DFT results

crystal & symmetry & system & method & V/N [Å³ per atom] & expt. \\
\hline
Co$_2$PtPd & P4mm, tetragonal & (110) plane strained biaxially by -2.4% & SevenNet-l3i5 (machine-learned potential) & 13 & - \\
Pt$_2$Cu$_3$ & P-3m1, trigonal & - & AM05 & 15 & - \\
NbSe$_2$ & R3m, rhombohedral & at 8 gigapascals & GFN1-xTB (tight binding) & 16 & NbSe2 (R3m) at ambient pressure: volume = 21.62 Å³/atom (diffraction) \\
Nb$_8$AsP$_7$ & C2, monoclinic & (001) plane strained biaxially by +1.5% & PBE & 17 & - \\
TiHfCSi & R3m, rhombohedral & - & PBEsol & 14 & - \\
Ag2ClBr & R-3m & +1.5% biaxial strain in the (0001) plane & PBE & 24 & - \\
Re4S3Se5 & P3m1 & - & rev-vdW-DF2 & 19 & - \\
EuRe$_2$SiC & Cmcm, orthorhombic & - & PBE+U & 16 & - \\